| Formula | Symmetry | Case | experimental value | Method | Remark | Theoretical band gap [eV] |
|---|---|---|---|---|---|---|
| ordered Hf$_{0.5}$Zr$_{0.5}$Pd | #47 | - | - | HISS | - | 0.00 |
| OsO$_{4}$ | #121 | - | - | DD-r2SCANH | - | 6.63 |
| Ti$_{2}$CuAl$_{3}$ | #156 | - | - | MS-PBEl | - | 0.00 |
| Cs$_{2}$InScS$_{4}$ | #164 | constrained to the Rb$_{2}$InScS$_{4}$ lattice | - | GGA-PBEsol | - | 1.65 |
| HfZnAl$_{2}$ | #139 | - | - | AM05+SOC | - | 0.00 |
| BiGaO$_{3}$ | #8 | at 3 gigapascals | - | r²SCAN | - | 2.58 |
| AgSr$_{2}$LaSe$_{4}$ | #10 | constrained to the NaSr$_{2}$LaSe$_{4}$ lattice | - | HISS | - | 2.23 |
| TaAu | Cmme | at 10 GPa | - | HSE | - | 0.00 |
| V$_{2}$B$_{3}$ | #63 | [100] axis strained by +3%, remaining dimensions unchanged | - | HSE | - | 0.00 |
| Rh$_{2}$CoAl$_{4}$ | #166 | - | - | r²SCAN | - | 0.00 |
| TaIr2Cu | I4/mmm | -0.8% biaxial strain in the (001) plane | - | r2SCAN+SOC | - | 0.00 |
| SnCdSe$_{2}$ | #186 | constrained to the SnZnSe$_{2}$ lattice | - | TASK | - | 0.96 |
| HfRhAs | #216 | constrained to the TiRhAs lattice | - | r²SCAN | - | 1.45 |
| LiAg$_{2}$NbSe$_{4}$ | #111 | - | - | GGA-PBEsol | - | 1.15 |
| TaTiSi$_{2}$As$_{2}$ | #99 | - | - | HISS | - | 0.00 |
| Cu$_{2}$AgB | #160 | constrained to the Pd$_{2}$AgB lattice | - | r2SCAN+SOC | - | 0.00 |
| NaBaAgSnS$_{4}$ | #82 | at 3 gigapascals | - | HSE | - | 2.33 |
| XA-type Fe$_{2}$CoSi | - | +1.5% biaxial (001) strain at constant perpendicular cell length | - | HISS | - | 0.00 |
| CoMn2Ni | P4/mmm | on the lattice of CoPt2Ni | - | r2SCAN+SOC | - | 0.00 |
| TiS$_{2}$ | #14 | - | TiS2 (P-3m1): band gap = 0.2 eV (approximate, degenerate semiconductor) | B3PW91 | - | 1.27 |
| BaTl$_{2}$S$_{4}$ | #66 | - | - | GGA-PBEsol | - | 1.38 |
| Pb3GeSe8 | P2/m | - | - | HSEsol | - | 0.00 |
| LiTiTe$_{2}$ | #164 | constrained to the LiScTe$_{2}$ lattice | - | GAM | - | 0.00 |
| Fe4Co5 | I4/mmm | on the lattice of Fe4Pd5 | - | HISS | doubtful: it relaxed to a cell whose proportions differ from the given one's by over 8% | 0.00 |
| MgCu$_{2}$SiTe$_{4}$ | #121 | - | - | PBE0 | - | 2.29 |
| In$_{3}$Al$_{3}$Sb$_{2}$As$_{4}$ | #156 | at 3 gigapascals | - | r2SCAN+D4 | - | 0.82 |
| HgTl$_{2}$Cl$_{2}$ | #139 | - | - | GGA-PBEsol | - | 2.00 |
| corundum-type V$_{2}$O$_{3}$ | - | under biaxial strain of -3.6% in the (10$\bar{1}$0) plane | unstrained V2O3 (C2/c): band gap = 0.6 eV (at an unstated temperature) | HSE | doubtful | 1.27 |
| iridarsenite (IrAs$_{2}$) | - | - | optical gap = 1.0 eV (arsenopyrite type, powder, 298 K, approximate value, diffuse reflectance) | HSEsol | - | 1.30 |
| Pb$_{5}$SnS$_{4}$Se$_{2}$ | #164 | +2.4% biaxial (11$\bar{2}$0) strain at constant perpendicular cell length | - | LC-ωPBE | - | 4.46 |
| Cu2ZnGeTe4 | I-4 | +1% biaxial strain in the (110) plane, other dimensions held | - | r2SCAN+SOC | - | 0.00 |
| CdCo$_{2}$O$_{3}$ | #156 | - | - | TM | not the ground state | 0.00 |